HSE run on InLa₃Te₆ [Cmc2₁] finished: calculated band gap = 1.54 eV
HSE run on Ca₃Na₂I₈ [C2/m] finished: calculated band gap = 4.94 eV
HSE run on Bi4SnTe7 [P-3m1] finished: calculated band gap = 0.81 eV
G0W0 with spin-orbit coupling run on Ga₇Li₂ [Cm] finished: calculated band gap = 0.29 eV
HSE run on defect chalcopyrite cadmium aluminum selenide [I4̄] finished: calculated band gap = 3.13 eV [measured: band gap 2.95 eV (single crystal, 295 K, transmittance and reflectance)]
G0W0 with spin-orbit coupling run on InAlSb2 [P-4m2] finished: calculated band gap = 1.17 eV
r²SCAN+U run on Cs4ZnP2 [R-3m] finished: calculated band gap = 1.16 eV
rev-vdW-DF2 run on GeSbS [C2/m] finished: calculated band gap = 0.12 eV
r²SCAN run on ZnPd₅Sr₄P₆ [Immm] finished: calculated band gap = 0.00 eV
r²SCAN+rVV10 run on AlSr₃As₃ [Cmce] finished: calculated band gap = 1.27 eV
r²SCAN run on InCuTi [P6₃/mmc] finished: calculated band gap = 0.00 eV
QSGW run on LaSb₃O₉ [Cmcm] finished: calculated band gap = 5.76 eV
r²SCAN run on kagome-staircase nickel orthovanadate finished: calculated band gap = 2.03 eV [measured: band gap 2.29 eV (Kagome staircase, single crystal, 300 K, optical absorption)]
HSE run on AlCd₂CuSe₂S₂ [Cm] finished: calculated band gap = 1.54 eV
HSE run on Cd₃TeSe₂ [P3m1] finished: calculated band gap = 0.99 eV
rev-vdW-DF2 run on ScBiTe₃ [R3m] finished: calculated band gap = 0.65 eV
DD-r²SCANH with spin-orbit coupling run on cubic lead hafnium oxide [Pm3̄m] finished: calculated band gap = 3.56 eV [measured: PbHfO3 (perovskite, Pbam): band gap 3.4 eV (optical measurement)]
HSE run on Cu₃Ag₃P₂S₈ [P1] finished: calculated band gap = 2.37 eV [measured: Ag1.5Cu1.5PS4 (alloy, Pmn21): band gap 2.37 eV (diffuse reflectance)]
HSE run on MgSb2Te4 [R-3m] finished: calculated band gap = 0.77 eV
r²SCAN+rVV10 run on InCdSbTe [R3m] finished: calculated band gap = 0.52 eV
DD-r²SCANH with spin-orbit coupling run on GeSeS [P2₁/c] finished: calculated band gap = 3.00 eV
r²SCAN+rVV10 run on Nb2Mo [I4/mmm] finished: calculated band gap = 0.00 eV
r²SCAN run on PtPb₂O₆ [Pnnm] finished: calculated band gap = 0.00 eV
DD-r²SCANH with spin-orbit coupling run on scheelite-type yttrium orthoarsenate [I4₁/a] finished: calculated band gap = 7.56 eV